DFT results

| crystal | space group | system | functional | remark | result | observed |
|---|---|---|---|---|---|---|
| manganese aluminum boride MAB phase | Cmmm | NSP calculation | DFT-r2SCAN | - | shear modulus 194 GPa; modulus of elasticity in tension 466 GPa | Mn2AlB2 (Cmmm): shear modulus 102 GPa (with 9 to 12 vol% of impurity phases, at 300 K, by resonant ultrasound spectroscopy, on a polycrystal), Young's modulus 243 GPa (with 9 to 12 vol% of impurity phases, at 300 K, by resonant ultrasound spectroscopy, on a polycrystal) |
| Cs2HgFeF6 | Fm-3m | - | r²SCAN+U | - | total magnetic moment per atom 0.40 μ_B/atom | - |
| gamma-lithium iodate | - | - | DFT-PBE | - | total magnetic moment per atom 0.00 μ_B/atom | - |
| In4 Pt2 Sc5 | Pbam | - | DFT-r2SCAN | the magnetic order is undecided | total magnetic moment per atom 0.03 μ_B/atom | - |
| zinc-blende GeSi | F-43m | - | DFT-r2SCAN | - | total magnetic moment per atom 0.00 μ_B/atom | - |
| BaBiTaO6 | P-6c2 | - | DFT-HSE06 | - | calculated smallest direct band-gap energy Eg,dir 2.95 eV | - |
| Ir2 Te3 | Pbcn | - | r²SCAN+rVV10 | - | O2 mass uptake (step 1) 2.1 % | - |
| Ce1 Cl4 Cs2 F2 | C2/m | - | DFT-HSE06 | - | calculated smallest direct band-gap energy Eg,dir 3.41 eV | - |
| As1 H1 Si1 | R-3 | - | r²SCAN+rVV10 | - | formation energy ΔEcp relative to the most competing phases 40 meV atom⁻¹ | - |
| Fe2 K6 O5 | Cm | - | DFT-r2SCAN | - | maximum magnetic moment on an individual atom 3.13 Bohr magnetons; Js 0.00 T; energy advantage of parallel spin alignment over the best alternative arrangement -102 meV per magnetic atom | - |
| Ba2 O11 Ra3 Zr3 | P4mm | - | DFT-HSE06 | - | calculated energy gap 4.63 eV | - |
| stillwellite (CeSiBO5) | P31 | - | r²SCAN+U | - | mean atomic volume 11.4 Å^3/atom | volume 11.34 Å³/atom (diffraction) |
| Be2 Cs2 Pt1 Se4 | Cmc21 | - | DFT-HSE06 | - | calculated smallest direct band-gap energy Eg,dir 2.87 eV | - |
| Na3Li3Al2F12 | Ia-3d | - | DFT-HSE06 | - | calculated energy gap 9.83 eV | - |
| O6 Po1 Rb2 U1 | Fm-3m | - | DFT-r2SCAN | - | formation energy per atom -2.31 eV per atom | - |
| Cs2PdBr4 (cesium tetrabromopalladate(II)) | P4/mmm | - | DFT-r2SCAN | - | total magnetic moment per atom 0.00 μ_B/atom | - |